Crystal & Space group & Case & Functional & Result & experiment \\
\hline
Mg2Cd3SeTe4 & Cm & - & GW (G₀W₀@r²SCAN) & calculated smallest valence-to-conduction band gap at the same k-point 2.342 eV & - \\
orthorhombic CdTiO$_{3}$ & Pnma & [001] axis strained by +1.6%, remaining dimensions unchanged & GW (G₀W₀@PBE) & calculated smallest valence-to-conduction band gap at the same k-point 3.513 eV; optical transition energy (median) 6.627 eV & unstrained CdTiO3 (Pnma): band gap 2.8 eV (powder, diffuse reflectance) \\